Within r²SCAN, K3TaO8 (space group I-42m) (ε_biax = -0.8% in the (001) plane) (remark: doubtful) is found to have a directional harmonic mean hole mass ⟨1/mh*⟩⁻¹ of 3.798 m0.
Sb2V4O11 (space group C2/m) was studied in r²SCAN, where its maximum atom-resolved spin moment equals 1.160 Bohr magnetons.
MgAg2 (space group Fd-3m) (at the lattice parameters of MgCu2) was studied in PBEsol, where its lowest optical-branch frequency at the BZ center (negative for an imaginary mode) equals -98.42 1/cm.
LaSc5GaN7 (space group Cm) was studied in PET-OMat-S+D3(BJ) (machine-learned potential), where its lowest optical-branch frequency at the BZ center (negative for an imaginary mode) equals 92.67 1/cm.
Hf2V2WMo (space group C2/m) was studied in PBE, where its electronic density of states near the Fermi level (within about 0.2 eV) equals 1.158 states/eV per atom, its polycrystalline shear modulus in the Voigt-Reuss-Hill approximation equals 54.57 GPa and its Young's modulus E in the Hill approximation equals 148.7 GPa.
Co2CrSi (space group Fm-3m) was studied in RPBE, where its volume equals 11.4 Å3/atom.
K4PtNiH4 (space group P4/mmm) (ε_[110] = -1%, uniaxial) was studied in PBEsol, where its lattice parameter a equals 4.007 Å, its c equals 12.00 Å, its volumetric mass density equals 3.570 g/cm^3, its average distance from each atom to its closest neighbor equals 2.076 Å, its smallest first-neighbour distance of nickel equals 1.565 Å and its maximum first-shell bond length around nickel equals 1.565 Å.
Within r²SCAN, In4N2PSb (space group Cm) (ε_biax = +1% in the (001) plane) is found to have a lattice parameter a of 13.70 Å, a unit-cell parameter b of 3.855 Å, a c of 6.868 Å, a volumetric mass density of 5.936 g/cm^3, an average distance from each atom to its closest neighbor of 2.310 Å and a smallest first-neighbour distance of antimony of 2.713 Å.
Within r²SCAN, Li2NiTa2O7 (space group Cmcm) is found to have a maximum atom-resolved spin moment of 1.660 Bohr magnetons.
ordered Sn0.5Ge0.25Si0.25 (space group P-4m2) (ε_[110] = +0.5%, uniaxial) was studied in PBE0, where its theoretical bandgap equals 1.21 eV.
Within HSE06, BaPbPI (space group Pmm2) is found to have a theoretical smallest direct gap of 1.309 eV.
Within PET-MAD-S 1.6 (machine-learned potential), IrWO5 (space group Amm2) is found to have a volume of 13.0 Å3/atom.
scandium orthotantalate (ScTaO4) (space group P2_1) (at the lattice parameters of YTaO4) was studied in PBEsol, where its Debye temperature from elastic constants equals 471.9 K.
LiAgTaNbO6 (space group R3) (+2% uniaxial strain along [1-100]) was studied in PBEsol (remark: doubtful), where its electron effective mass m* equals 1.08 m0.
Within PET-MAD-S 1.6 (machine-learned potential), TiGe (space group P6_3/mmc) is found to have a polycrystalline shear modulus in the Voigt-Reuss-Hill approximation of 31.38 GPa, a Young's modulus E in the Hill approximation of 82.92 GPa and a Poisson's ratio (Hill) of 0.321.
vanadium(IV) oxide(B) (ε_biax = +1.6% in the (001) plane) was studied in r²SCAN, where its electronic density of states near the Fermi level (within about 0.4 eV) equals 0.374 states/eV per atom, its spin polarization near the Fermi level equals 99.99 % and its maximum atom-resolved spin moment equals 0.895 Bohr magnetons.
zinc-blende BP (space group F-43m) (-3% uniaxial strain along [110], other dimensions held) was studied in PBE+D3(BJ), where its lowest optical-branch frequency at the BZ center (negative for an imaginary mode) equals 842.3 1/cm.
Ge3Si7 (space group Imm2) (-1.5% biaxial strain in the (001) plane) was studied in r²SCAN, where its electron effective mass m* equals 0.25 m0.
Within LDA, aluminium antimonide (AlSb) (space group F-43m) (at 3 GPa) is found to have a volume of 27.5 Å3/atom. In the lab, AlSb (F-43m) at ambient pressure shows a volume of 28.86 Å³/atom (diffraction).
Within PBEsol, BaCuGaP2 (space group I-4m2) (ε_[100] = +0.5%, uniaxial) is found to have a strain energy of 0.156 meV per atom.
Si6C5Ge (space group P3m1) (at 4.5 GPa) was studied in GFN1-xTB (tight binding), where its theoretical bandgap equals 0.00 eV.
ordered NiGe0.5Si0.5 (space group Pmn2_1) (-3.6% strain along the [100] axis, no transverse cell relaxation) was studied in PBE, where its theoretical bandgap equals 0.00 eV.
Within PBEsol, L10 NiFe is found to have an intraband plasma frequency ωp (E ∥ c) of 6.381 eV, a product of resistivity and electron mean free path, averaged over directions of 6.960 10⁻¹⁶ Ω m², a resistivity–mean free path product in the basal plane of 6.634 10⁻¹⁶ Ω m² and a product of resistivity and electron mean free path along the c direction of 7.721 10⁻¹⁶ Ω m².
gallium monophosphide (GaP) (space group P6_3/mmc) (at 1.5 GPa) was studied in rev-vdW-DF2 (remark: doubtful), where its c equals 6.968 Å.